DFT results

Within r2SCAN meta-GGA, Mn2FeOF5 (space group P-421m, tetragonal) is found to have a largest local moment of 4.18 μB, a saturation magnetisation μ_0M_s of 0.00 T and an E(lowest non-FM order) − E(FM) of -112 meV per magnetic atom. Within DFT (PBE), LiCaBi (space group Pnma) is found to have a D_calc of 5.37 g cm⁻³, a formation energy ΔE_cp relative to the most competing phases of -99 meV/atom and an E_coh of 2.84 eV atom⁻¹. Within r2SCAN meta-GGA, ZnNiGa2S4 (space group I-4, tetragonal) is found to have a shear modulus of 39 GPa and a Young's modulus E of 102 GPa. Within r2SCAN+D3, CaF2·3H2O (space group P1, triclinic) is found to have a D_calc of 1.98 g cm⁻³. CsRhBr3 (space group Pm-3m, cubic) was studied in r2SCAN meta-GGA, where its net spin moment equals 0.2 μB/atom. POI3 (space group C2, monoclinic) was studied in optB86b-vdW, where its average volume per atom equals 36 Å3/atom. Zr6SiBi2 (space group P-62m, hexagonal) was studied in DFT (PBE), where its average volume per atom equals 23 Å3/atom. LiBS3 (space group Aea2) was studied in r2SCAN meta-GGA, where its average volume per atom equals 20 Å3/atom. Within r2SCAN+rVV10, KCaScS3 (space group P21/m, monoclinic) is found to have an E_coh of 4.84 eV atom⁻¹. Experimentally, Na2CrO4 (Cmcm) has a density of 2.723 g/cm³ (given as specific gravity) and a cohesive energy of 2950.1 kJ/mol (enthalpy of atomisation at 298 K). Within DFT (PBE), orthorhombic Na2CrO4 is found to have a D_calc of 2.68 g cm⁻³, a formation energy ΔE_cp relative to the most competing phases of -164 meV/atom and an E_coh of 4.65 eV atom⁻¹. Within DFT (PBE), EuCo2Os2B4 (space group P-4, tetragonal) is found to have a formation enthalpy of -0.4 eV atom⁻¹. Within r2SCAN meta-GGA, Cs2AgPbF6 (space group Fm-3m) is found to have a net spin moment of 0.0 μB/atom. Mg5Au5Sn7 (space group R3m, rhombohedral) was studied in r2SCAN meta-GGA, where its formation enthalpy equals -0.4 eV atom⁻¹. TlMo2Cl7 (space group P-1) was studied in r2SCAN+rVV10, where its formation enthalpy equals -1.2 eV atom⁻¹. Experiment gives KI (Fm-3m) a density of 3.12 g/cm³ (cubic, 298 K). KI (space group Fm-3m, cubic) was studied in r2SCAN+U, where its D_calc equals 3.09 g cm⁻³. U2Ta (space group P6/mmm, hexagonal) was studied in r2SCAN meta-GGA, where its B_0 equals 161 GPa. CrTiBr6 (space group P42/m, tetragonal) was studied in r2SCAN+U+rVV10, where its average volume per atom equals 30 Å3/atom. Experiment gives LiNiPO4 (Pnma) a volume of 9.81 Å³/atom (diffraction). Within r2SCAN+U, LiNiPO4 (space group Imma, orthorhombic) is found to have an average volume per atom of 9 Å3/atom. Within r2SCAN meta-GGA, ZrPbGeTe (space group P4/nmm, tetragonal) is found to have a net spin moment of 0.0 μB/atom. Within DFT (PBE), Mg2NiGa (space group F-43m, cubic) is found to have an average volume per atom of 16 Å3/atom. YZr3N4 (space group P4/mmm, tetragonal) was studied in r2SCAN meta-GGA, where its D_calc equals 6.89 g cm⁻³, its E_coh equals 6.96 eV atom⁻¹ and its total density of states (TDOS) at E_F equals 0.27 per eV per atom. Li6PtS2 (space group Immm, orthorhombic) was studied in DFT (PBE), where its formation enthalpy equals -1.0 eV atom⁻¹. CsNaLa3F11 (space group P1, triclinic) was studied in DFT (PBE), where its formation enthalpy equals -3.7 eV atom⁻¹. Cu2TaS4 (space group I-42m, tetragonal) was studied in r2SCAN+rVV10, where its formation enthalpy equals -0.6 eV atom⁻¹. GaSiI3 (space group P21/m) was studied in r2SCAN+rVV10, where its formation enthalpy equals -0.4 eV atom⁻¹. Within HSE06 hybrid DFT, MgAl2H8 (space group P1, triclinic) is found to have a computed VBM–CBM gap of 4.0 eV. Within PBE force theorem, MnH2 (space group I4/mmm, tetragonal) (transition: Curie) is found to have a Curie-Weiss temperature Θ_CW from force-theorem exchange parameters of 1340 K, a magnon bandwidth W (force theorem) of 570 meV and a D_sw (magnetic force theorem) of 410 meV Å². Within r2SCAN meta-GGA, LaFe2Ge2 (space group I4/mmm, tetragonal) is found to have a net spin moment of 1.1 μB/atom. Within a test of r2SCAN+U's magnetic order (no splitting calculated), FeTaO4 (space group C2/m, monoclinic) is found to have a HSE06 mean altermagnetic band splitting of 0.000 eV. Within r2SCAN+rVV10, K2NaCuCl6 (space group Fm-3m, cubic) is found to have a net spin moment of 0.0 μB/atom. Mn6Fe3Sb8 (space group C2, monoclinic) was studied in r2SCAN meta-GGA, where its average volume per atom equals 20 Å3/atom. Within r2SCAN meta-GGA, Mn3Ni8Cu2Ga3 (space group Pmmm, orthorhombic) is found to have a net spin moment of 0.9 μB/atom.